crystal; symmetry; system; theory; atomic volume [Å3/atom]; measured
iridium telluride Ir₂Te; P6₃/mmc; -; r2SCAN; 18.6; -
AlBN₂; Pca2₁; biaxial ε_∥ = -3%, (001) plane; TPSS; 7.6; -
Ba-Au-Zn-Ga compound Ba₂Au₄Zn₃Ga; P4̄m2; biaxial ε_∥ = +3%, (001) plane; MACE-MPA-0 (machine-learned potential); 24.1; -
tantalum manganese boride TaMn₂B; Cmcm; -; PBEsol; 10.7; -
B₂CRh₂Y; I4/mmm; P = 20 GPa; PET-OMat-S (machine-learned potential); 11.4; -
Ta-Mo-Pd compound Ta₂MoPd₉; P4/mmm; -; SevenNet-l3i5 (machine-learned potential); 15.6; -
Ir2PtAl3; P4/mmm; -; mBEEF; 13.4; -
Br₂ISc; C2/m; -; r²SCAN+D3(BJ); 33.3; -
Nd-Co-Ga compound NdCo₃Ga₂; P6/mmm; -; PBE; 15.4; -
yttrium manganese gallium boride Y₂Mn₂Ga₂B; C2/m; biaxial ε_∥ = +0.5%, (100) plane; HSE06; 16.8; -
NbPt3; I4/mmm; -; PBEsol; 15.4; NbPt3 (P21/m): volume = 15.35 Å³/atom (diffraction)
C₁₀H₁₂Br₂CuN₄O₂; P1̄; P = 2 GPa; r²SCAN+D3(BJ)-ATM; 9.6; C10H12Br2CuN4O2 (P-1) at ambient pressure: volume = 10.84 Å³/atom (123 K, diffraction)
In6N2P3As; P3m1; -; MACE-MPA-0 (machine-learned potential); 23.2; -
barium lanthanum sulfide Ba₂La₂S₅; Ima2; -; PBEsol; 31.9; -
CCl₃F₃Si; C2/m; P = 1 GPa; r²SCAN+D3(BJ); 18.9; CCl3F3Si (C2/m) at ambient pressure: volume = 21.24 Å³/atom (diffraction)
C2H6Zn; P21/c; -; rVV10; 9.7; -